Computed values

crystal & space group & case & functional & remark & volume [Å³ per atom] & observed \\
\hline
PbSrInSbO$_{6}$ & F$\bar{4}$3m & - & MACE-MPA-0 (machine-learned potential) & - & 14 & - \\
COTe & R3m & - & LDA & - & 23 & - \\
HfPdSi & Pnma & (001) plane strained biaxially by +3% & PET-MAD-S 1.6 (machine-learned potential) & - & 17 & unstrained HfPdSi (Pnma): volume 16.05 Å³/atom (diffraction) \\
Pb$_{2}$Hg$_{3}$SSe$_{4}$ & R3m & - & GGA-PBEsol & doubtful: the cells may differ in a second way, such as a distortion that only some of them made, so their differences needn't come from the stated change & 29 & - \\
Cs3InF4 & R3m & - & GGA-PBEsol & - & 26 & - \\
Rb$_{2}$NaP & P6$_{3}$/mmc & - & HSE & - & 34 & - \\
Ti10Mn8FeRu & I4/mmm & - & GGA-PBEsol & - & 13 & - \\
Au$_{5}$Ag$_{4}$Bi & P3m1 & - & r²SCAN & - & 21 & - \\
Cu$_{2}$MnGa & Fm$\bar{3}$m & ferromagnetic alignment & MS-B86bl & doubtful & 13 & - \\
Y3Ga5O12 & Ia-3d & - & r²SCAN & - & 12 & volume 11.55 Å³/atom (diffraction) \\
ordered Cd$_{0.25}$Hg$_{0.25}$Zn$_{0.5}$S & I$\bar{4}$2m & - & MACE-MPA-0 (machine-learned potential) & - & 23 & - \\
NbRuGe & P$\bar{6}$m2 & - & HSE & - & 15 & - \\